First-principles data

Within HSE06 hybrid DFT, PbSn₂Si (P3m1) is found to have a DOS within ~0.2 eV of E_F of 0.098 states/eV per atom. Within revPBE0, AuAgBaF₆ (C2) is found to have a calculated minimum direct band gap of 3.384 eV. Sn₂Al₃PtCa₃ (P6̄2m) was studied in PET-OMAD-S (machine-learned potential), where its K_0 equals 63 GPa. HgMgSiGeP₄ (I4̄) was studied in DFT (PBEsol), where its E_form equals -0.2 eV/atom. Within DFT (PBEsol), Li2AgAsS4 (I-42m) is found to have a static k value of 9. Within r2SCAN meta-GGA, Ir2CoGa (P4/mmm) (remark: not the ground state; doubtful; without LO-TO splitting) is found to have a highest-frequency Γ mode without LO–TO splitting of 249 cm^-1. Within r2SCAN meta-GGA, HfTi3N2 (Imma) is found to have an E_form of -1.4 eV/atom. B₃N₂P (C222) was studied in DFT (PBEsol), where its aggregate compressional wave velocity V_P equals 13.46 km/s, its aggregate shear-wave velocity V_S equals 8.655 km/s and its Debye temperature Θ_D from the average sound velocity equals 1435 K. Within MACE-MPA-0 (machine-learned potential), HfFe₄Si₃ (P4/mmm) ((001) biaxial strain, ε_∥ = -3%, ε_⊥ = 0) is found to have a min. optical phonon freq. at Γ (imag. as negative) of 169.0 cm^-1. Pb5Ge3Si2 (R3m) was studied in DFT (PBEsol), where its DOS within ~0.2 eV of E_F equals 0.382 states/eV per atom. Within OFR2, PtNbHfS₆ (P3m1) (remark: doubtful: it includes the strain energy of another functional's geometry) is found to have an E_form of -1.1 eV/atom. Within DFT (PBEsol), Y₂GaBP₄ (Pm) (at the lattice parameters of GaIn₂BP₄) (remark: doubtful: this method may have relaxed the cell to another structure than the given one; without LO-TO splitting) is found to have a highest-frequency Γ mode without LO–TO splitting of 573 cm^-1. BaMgIn2Ge (Imm2) was studied in r2SCAN meta-GGA, where its DOS within ~0.2 eV of E_F equals 0.311 states/eV per atom, its direction-averaged Drude plasma frequency equals 2.407 eV and its ρ × λ (directional average) equals 45.40 10⁻¹⁶ Ω m². Within DFT-LDA, AlIr₄Ti₅ (P4/mmm) (remark: doubtful: it includes the strain energy of another functional's geometry) is found to have an E_form of -0.7 eV/atom. Mg6CdO7 (Immm) was studied in HSE06 hybrid DFT, where its calculated minimum direct band gap equals 4.730 eV. Within HSE06 hybrid DFT, PdAgTa (Ama2) (remark: doubtful) is found to have an excess enthalpy over a mechanical mixture of Cmcm TaPd₂ and Cmcm TaAg₂ of -5.195 meV/atom. ZnHfMg (P4/nmm) was studied in HSE06 hybrid DFT, where its average volume per atom equals 20 A^3/atom. Ti₂TaScP₂ (I4mm) was studied in r2SCAN meta-GGA, where its E_form equals -1.1 eV/atom. Within LAK, PdMgTe (F4̄3m) is found to have a DOS within ~0.2 eV of E_F of 0.052 states/eV per atom. As measured, CdTe (F-43m) has a volume of 34.01 Å³/atom (diffraction). Within PET-OMat-S (machine-learned potential), CdTe (Pmmn) is found to have an average volume per atom of 40 A^3/atom. Within r2SCAN meta-GGA, WLiCs₂F₆ (Fm3̄m) (remark: without LO-TO splitting) is found to have a highest-frequency Γ mode without LO–TO splitting of 496 cm^-1. GaPd₆Y (P4/mmm) was studied in AM05, where its DOS within ~0.2 eV of E_F equals 0.684 states/eV per atom. Pb₃Se₄ (C2/m) was studied in DFT (PBEsol), where its Debye temperature Θ_D from the average sound velocity equals 126.0 K. Pb₂La (I4₁/amd) was studied in DFT (PBEsol) (remark: without LO-TO splitting), where its highest-frequency Γ mode without LO–TO splitting equals 129 cm^-1.